DFT results

In4BAs3Sb2 (Cm); DFT-HSE06; calculated band gap: 0.21 eV
EuFCl (P4/nmm, tetragonal); r2SCANh; calculated band gap: 1.82 eV
SrMoS3 (Pm-3m, cubic); BEEF-vdW; calculated band gap: 0.00 eV
C4Br2F6Te (C2/c, monoclinic), cell parameters taken from C4Cl2F6Te; rVV10; calculated band gap: 2.22 eV
RuCo2Ni2Si10 (R3m, rhombohedral), (0001) in-plane biaxial strain of -3.6%, no out-of-plane cell relaxation; DFT-PBEsol; calculated band gap: 0.00 eV
2H-CuGaO2 (P63/mmc), +1% uniaxial strain along [0001]; r2SCAN0; calculated band gap: 3.38 eV; vs experimental value: unstrained CuGaO2 (delafossite): optical gap = 3.6 eV (direct absorption edge)
ordered Hg0.25Zn0.75Te (I-42m, tetragonal); DFT-HSE06; calculated band gap: 1.50 eV
AlTeF (P-1, triclinic); r2SCAN+D3(BJ); calculated band gap: 2.33 eV
In4Al3P4As3 (R3m), at 1 GPa; DFT-PBEsol; calculated band gap: 0.80 eV
SnSi3Te8 (C2); DFT-HSE06; calculated band gap: 1.52 eV
TeS2 (P212121); r2SCAN50; calculated band gap: 3.82 eV
CaLaAlSn (Amm2); DFT-HSE06; calculated band gap: 0.00 eV
Ta6FeBi2 (P-62m); TM; calculated band gap: 0.00 eV
C10H4Cl5NO2S (P-1, triclinic), ε_[001] = -1%, uniaxial; HSE06+D3(BJ); calculated band gap: 3.28 eV
AgAlO2 (P6_3/mmc, hexagonal), (11-20) in-plane biaxial strain of +2.4%, no out-of-plane cell relaxation; DD-r2SCANH; calculated band gap: 2.96 eV; vs experimental value: unstrained AgAlO2 (β, cristobalite type): band gap = 2.95 eV
Zn2SSe (Cm), -1% uniaxial strain along [100]; HSE06@PBE; calculated band gap: 2.74 eV
HfNI (P4/nmm), on the lattice of UNI; rev-vdW-DF2; calculated band gap: 1.86 eV
BiSeBr (P21/m); optPBE-vdW; calculated band gap: 1.17 eV; vs experimental value: BiSeBr (Pnma): optical gap = 1.5 eV (light polarised E parallel to c)
L12 VRh3, biaxially strained by +1.6% in the (111) plane; DFT (LDA); calculated band gap: 0.00 eV
La3SeO3 (R-3, rhombohedral), cell parameters taken from La3SO3; DFT-HSE06; calculated band gap: 0.83 eV
Rb2GeClBr3 (Immm, orthorhombic), cell parameters taken from Cs2GeClBr3; WC; calculated band gap: 1.26 eV
ScZrTaO6 (P4_2nm, tetragonal); DFT-r2SCAN; calculated band gap: 3.80 eV
AgSb2F12 (P-1, triclinic), biaxially strained by -1.6% in the (001) plane; rVV10; calculated band gap: 0.00 eV
Pb2SiO4 (Pnma, orthorhombic), under 7.5 GPa; DFT-r2SCAN; calculated band gap: 3.45 eV
Zr2TiCo2Si3 (Cmc21), +2% biaxial strain in the (001) plane, other dimensions held; DFT-HSE06; calculated band gap: 0.00 eV
C16H22Br6F2N2Sn (P-1); DFT (LDA); calculated band gap: 2.07 eV; vs experimental value: optical gap = 2.58 eV
YbAg2P2 (P-3m1, trigonal); DFT-r2SCAN; calculated band gap: 0.00 eV
In4GeSb2Te (I-42m, tetragonal); DFT (LDA); calculated band gap: 0.00 eV
In6AlP5Sb2 (R3m, rhombohedral), (0001) in-plane biaxial strain of +2.4%, no out-of-plane cell relaxation; DFT-r2SCAN; calculated band gap: 0.00 eV
Al7PAs4Sb2 (R3m, rhombohedral); BEEF-vdW; calculated band gap: 0.55 eV
C12H14Cl2N2O8 (P-1, triclinic), under 3 GPa; GW (G0W0@r2SCAN); calculated band gap: 6.10 eV
ordered Cd0.75Zn0.25Se0.625Te0.375 (P3m1, trigonal), under +2.25% shear between [0001] and [1-100]; DFT-HSE06; calculated band gap: 0.92 eV